Simulation summary

We ran PBEsol on Y2C3N6 (#12) ((001)-plane biaxial strain: -1.2%) and found that its frequency of the lowest Γ-point optical mode (negative values denote imaginary frequencies) is 111.8 1/cm, its direction-averaged optical dielectric constant is 4.714 and its mean long-wavelength refractive index is 2.171.
We ran r2SCAN on CsSrH2F (#123) and found that its unit cell dimension a is 4.846 Å, its lattice parameter c is 4.766 Å, its density ρ is 3.583 g/cm³, its mean nearest-neighbour (NN) spacing is 2.602 Å, its distance from hydrogen to the closest atom in its first coordination shell is 2.423 Å and its maximum distance from H to its first-shell neighbors is 2.423 Å.
When Zr2Sb2S (#139) is calculated with PBEsol, the DOS near EF (about ±0.2 eV) is 0.308 states/eV per atom.
We ran r2SCAN on CsLiZnS2 (cesium lithium zinc sulfide) (#119) and found that its atomic volume is 23.1 Å³ per atom.
We ran r2SCAN+rVV10 on VS2 (vanadium sulfide) (#166) (remark: not the ground state; doubtful; without LO-TO splitting) and found that its highest optical phonon frequency at Γ is 447 1/cm. In the lab, VS2 (P-3m1) shows a highest zone-centre phonon of 390 cm⁻¹ (powder, 5 K, far-infrared absorption in a CsI pellet).
We ran PET-OMAD-S (machine-learned potential) on intermetallic Ta4MoW5 (#123) and found that its bulk modulus B0 is 242 GPa.
When ScGeSe3 (#36) is calculated with r2SCAN+rVV10 (remark: without LO-TO splitting), the highest optical phonon frequency at Γ is 285 1/cm.
We ran SG4 on intermetallic Ti3Ag2Ga (#123) and found that its DOS near EF (about ±0.2 eV) is 1.067 states/eV per atom.
When intermetallic MoCr8 (#139) is calculated with r2SCAN, the atomic volume is 11.9 Å³ per atom.
When stannite-type CuMn2InSe4 (#121) ((001)-plane biaxial strain: -2.25%) is calculated with B3LYP, the net magnetization is 0.00 Bohr magnetons per atom.
We ran r2SCAN on intermetallic RhAl3 (#223) and found that its formation energy is -0.64 eV/atom.
When BaAlInSe2Te2 (Ama2) is calculated with PBEsol, the direction-averaged optical dielectric constant is 7.060 and the mean long-wavelength refractive index is 2.657.
When Y3SeS2 (P-3m1) is calculated with r2SCAN, the formation energy is -2.21 eV/atom.
We ran HSE06 on TiMo2Si6 (titanium molybdenum silicide) (#21) and found that its theoretical band-gap energy is 0.00 eV.
When WTiN (tungsten titanium nitride) (#10) is calculated with PET-OMAD-S (machine-learned potential), the atomic volume is 11.9 Å³ per atom.
When NaAg3ZrSe4 (sodium silver zirconium selenide) (#215) (+2% biaxial strain in (111), no Poisson relaxation) is calculated with PBEsol (remark: without LO-TO splitting), the highest optical phonon frequency at Γ is 270 1/cm.